Computed values

alpha-Ce3Al | r2SCAN | formation energy: -0.2 eV per atom; vs observed: formation enthalpy = -110 kJ/mol (give or take 0.02, at 300 K, by direct isoperibol calorimetry)
Rb2Cu3PdF12 (space group R-3m) | r2SCAN | formation energy: -2.1 eV per atom
HfZrAuC (hafnium zirconium gold carbide) (space group No. 160) | r2SCAN | formation energy: -0.8 eV per atom
C12H38B4N2O6 (space group P-1) | r2SCAN+rVV10 | formation energy: -0.3 eV per atom
C16H14MnN8 (space group No. 14) | r2SCAN+rVV10 | formation energy: 0.0 eV per atom
KNa5Te3 (potassium sodium telluride) (space group No. 63) | r2SCAN+rVV10 | formation energy: -1.1 eV per atom
SrCd2CoF8 (space group P2/m) | r2SCAN+U | formation energy: -2.9 eV per atom
La3Au2Ge4 (space group C2/m) | r2SCAN | formation energy: -0.9 eV per atom